| compound | symmetry | system | measured | functional | result |
|---|---|---|---|---|---|
| barium cadmium telluride BaCdTe2 | Cmc2_1, orthorhombic | - | - | vdW-DF-cx | ΔH_f -1.07 eV atom⁻¹ |
| barium gold oxide BaAu2O4 | I4_1/a, tetragonal | - | volume = 15.14 Å³/atom (diffraction) | r2SCAN | V/N 15.4 Å3/atom |
| sodium scandium sulfide Na3Sc7S12 | C2/m, monoclinic | - | - | r2SCAN | ρ_calc 2.79 g/cm3; cohesive energy of the solid 5.12 eV atom⁻¹ |
| BaSbS3 | P2_1/c, monoclinic | gap: G0W0, wavelength: 589, thickness: 500 | - | r2SCAN with independent particles and G0W0's gap | polarization anisotropy of the absorption onset 0.17 eV; α at λ = 589 nm 0.00 per μm; electronic contribution to the relative permittivity at the independent-particle level 4.93; Abbe number 13.7 |
| D03 Cu3Sn | - | - | - | r2SCAN | lowest of the three principal plasma energies 7.85 eV; total solar absorptance of a smooth, flat surface 31 %; plasmonic figure of merit −ε′/ε″ at 633 nm 0.00; 633 nm reflectivity 58 %; visible light transmittance of a 10 nm thick film 17 % |
| Hg3Sb2F12 | P-1, triclinic | - | - | r2SCAN+D4 | ΔH_f -2.09 eV atom⁻¹ |
| K2Mg(CO3)2 | R-3m | - | - | r2SCAN, of the electrons alone, at long wavelengths | refractive index n 1.573; Δn 0.152 |
| CsMgBr3 | Pm-3m | - | - | r2SCAN+rVV10 | ΔH_f -1.88 eV atom⁻¹ |